DFT results

* SrMg2H6 (P4/mmm, No. 123), under 16 GPa pressure: DD-r²SCANH calculated band-gap energy 4.83 eV
* K2PdSe2 (Cmc2_1, No. 36), same cell size and shape as K2PdS2: HSE06 hybrid DFT calculated band-gap energy 2.12 eV
* rubidium hexafluorobromate(V) (R-3m, No. 166), (10-10) in-plane biaxial strain of +3%, no out-of-plane cell relaxation: HSE06 hybrid DFT calculated band-gap energy 5.35 eV
* Lu2AsTe (R3m, No. 160): DFT (PBEsol) calculated band-gap energy 0.00 eV
* tetradymite-type Bi2Se2Te, biaxially strained by -1.5% in the (0001) plane: r²SCAN+D3(BJ) calculated band-gap energy 1.10 eV [measured: unstrained Bi2Se2Te (alloy, R-3m): band gap = 0.25 eV (ARPES at 10-80 K)]
* InGaAl4P2As4 (Cm, No. 8), (100) in-plane biaxial strain of +3%, no out-of-plane cell relaxation: mTASK calculated band-gap energy 2.53 eV
* Ti2NbSb (P4/mmm, No. 123): rSCAN calculated band-gap energy 0.00 eV
* 3R-niobium disulphide (R3m, No. 160), +4.5% shear, axes [11-20] and [0001]: PBEsol+DMFT calculated band-gap energy 0.00 eV [measured: unstrained NbS2 (2H, P63/mmc): band gap = 0 eV (a metal, no gap)]